In6PAs4Sb in R3, rhombohedral, uniaxial [1-100] strain of +0.5% | MACE-MPA-0 (machine-learned potential) | atomic volume: 30 Å3/atom
TaPtS2Se2 in C2/m, monoclinic | rVV10 | atomic volume: 22 Å3/atom
cubic perovskite SrTiO3, uniaxial [111] strain of -1.5% | MACE-MPA-0 (machine-learned potential) | atomic volume: 12 Å3/atom [measured: unstrained SrTiO3 (Pm-3m): volume = 11.91 Å³/atom (diffraction)]
TiSn2S4Se2 in P-3m1 | PBE+D3(BJ) | atomic volume: 22 Å3/atom
Au3In2 in P-3m1, trigonal, biaxially strained by +2.4% in the (0001) plane | DFT (PBE) | atomic volume: 23 Å3/atom
Y2ScAsN4 in Pmm2, orthorhombic, external pressure of 4 GPa | DFT (PBE) | atomic volume: 15 Å3/atom
GeSnSSe in Pmm2, orthorhombic | PET-OMAD-S (machine-learned potential) | atomic volume: 24 Å3/atom
In2GaN3 in Imm2 | PET-OMAD-S (machine-learned potential) | atomic volume: 14 Å3/atom
InGaAl2Sb4 in P1, triclinic, Cm-ordered, unlike-pair fraction 54% | DFT (PBEsol) | atomic volume: 30 Å3/atom
DyNi8Ge5 in Pmmn | DFT (PBE) | atomic volume: 14 Å3/atom
CoNi in R-3m | DFT (PBEsol) | atomic volume: 10 Å3/atom
NaBiS2 in R-3m, rhombohedral | r2SCAN meta-GGA | atomic volume: 24 Å3/atom
zircon (ZrSiO4), biaxially strained by +1.5% in the (001) plane | rigid-ion Morse (force field) | atomic volume: 11 Å3/atom [measured: unstrained ZrSiO4 (I41/amd): volume = 10.94 Å³/atom (diffraction)]
3C-SiC | DFT (PBEsol) | atomic volume: 10 Å3/atom [measured: volume = 10.35 Å³/atom (diffraction)]
GeSiC in Imm2, -1% biaxial strain in the (001) plane | GFN1-xTB (tight binding) | atomic volume: 15 Å3/atom
cubic perovskite CsHgF3, biaxially strained by +2.4% in the (001) plane | DFT (PBE) | atomic volume: 21 Å3/atom [measured: unstrained CsHgF3 (Pm-3m): volume = 19.09 Å³/atom (diffraction)]
InGa4Al3Sb8 in R3m, rhombohedral, biaxially strained by -1.2% in the (10-10) plane | PET-MAD-S 1.6 (machine-learned potential) | atomic volume: 29 Å3/atom
BC2N in P2221, orthorhombic | DFT-LDA | atomic volume: 6 Å3/atom
Ti2HfCN2 in P3m1, +3% uniaxial strain along [0001] | DFT (PBE) | atomic volume: 11 Å3/atom
BaTiO3 in I4/m, +1% biaxial strain in the (001) plane | PET-OMat-S (machine-learned potential) | atomic volume: 16 Å3/atom [measured: unstrained BaTiO3 (R3m): volume = 12.83 Å³/atom (diffraction)]
Ga3As2Sb in Imm2 | DFT (PBEsol) | atomic volume: 25 Å3/atom
wurtzite InSb, biaxially strained by -1% in the (11-20) plane | revPBE+D3(BJ) | atomic volume: 34 Å3/atom [measured: unstrained InSb (F-43m): volume = 34.12 Å³/atom (diffraction)]
211 MAX phase Nb2AlC | DFT (PBE) | atomic volume: 15 Å3/atom
TiW in P3m1, trigonal | EAM (force field) | atomic volume: 18 Å3/atom
HfZr2TiN4 in C2/m | DFT (PBEsol) | atomic volume: 11 Å3/atom
EuCu4Cd2In2 in P63/mmc, hexagonal | PBE+U | atomic volume: 21 Å3/atom
GaBAsSb in P3m1, trigonal | PET-OMAD-S (machine-learned potential) | atomic volume: 20 Å3/atom
Ag4In in Ccce, orthorhombic | DFT (PBEsol) | atomic volume: 20 Å3/atom
Hf6AlSiC4 in P-6m2, hexagonal | WC | atomic volume: 15 Å3/atom
Ga2ScN3 in P63mc, hexagonal | PET-OMat-S (machine-learned potential) | atomic volume: 13 Å3/atom
PdLi3 in Pm-3m | r2SCAN+rVV10 | atomic volume: 14 Å3/atom [measured: PdLi3 (Fm-3m): volume = 14.80 Å³/atom (diffraction)]
Al2PAs in R3m, rhombohedral, uniaxial [0001] strain of +1.5% | DFT-LDA | atomic volume: 21 Å3/atom